{"formula": "bismuth bromide", "sg": "P21/c", "xc": "vdW-DF2", "volume [Å3/atom]": 37, "measured": "BiBr3 (C2/m): volume = 36.37 Å³/atom (diffraction)"}